PdAu2F8 (P21/c): theory against experiment

### Volume
| source | value | notes |
|---|---|---|
| experiment | 14.45 Å³/atom | diffraction |
| DFT (r2SCAN) | 14.36 Å³/atom | calculated |